## Ag2HgI4 (I-4)
HSEsol results
magnetic moment per atom: 0.0 Bohr magnetons per atom

## Bi2ZnTiO6 (I4mm, No. 107)
HSE06+D3 results
magnetic moment per atom: 0.0 Bohr magnetons per atom

## RbInSn2Te6 (P-31m, No. 162)
r2SCAN+rVV10 results
magnetic moment per atom: 0.0 Bohr magnetons per atom

## LiNiF4 (Cmm2, No. 35)
r2SCAN+U results
magnetic moment per atom: 0.3 Bohr magnetons per atom

## CsNaSrI4 (Imma)
r2SCAN results
magnetic moment per atom: 0.0 Bohr magnetons per atom

## Cs3Au3Sb2 (Cmce, No. 64)
r2SCAN results
magnetic moment per atom: 0.0 Bohr magnetons per atom

## GaVO4 (I-4, No. 82)
r2SCAN results
magnetic moment per atom: 0.0 Bohr magnetons per atom

## Li2Lu2FeO5 (Cm)
r2SCAN+U results
magnetic moment per atom: 0.0 Bohr magnetons per atom

## CuAsO4 (P42/m)
r2SCAN results
magnetic moment per atom: 0.0 Bohr magnetons per atom

## BaPb2TeO8 (C2/m, No. 12)
r2SCAN results
magnetic moment per atom: 0.0 Bohr magnetons per atom

## Na4GaS3 (I-4, No. 82)
r2SCAN results
magnetic moment per atom: 0.0 Bohr magnetons per atom

## La2WO6 (I-42m, No. 121)
HSE06 results
magnetic moment per atom: 0.0 Bohr magnetons per atom

## Ni2SbTe2 (P63/mmc)
r2SCAN results
magnetic moment per atom: 0.0 Bohr magnetons per atom

## MgBeF4 (I-4)
HSE06 results
magnetic moment per atom: 0.0 Bohr magnetons per atom

## melilite Sr2CoGe2O7
r2SCAN+U results
remark: the magnetic order is undecided
magnetic moment per atom: 0.0 Bohr magnetons per atom
experimental value: saturation moment per atom = 0.285 μB (in a saturating field, in the basal plane, 1.4 K, pulsed-field magnetization)

## MnNiGa (P4/nmm)
r2SCAN results
magnetic moment per atom: 0.0 Bohr magnetons per atom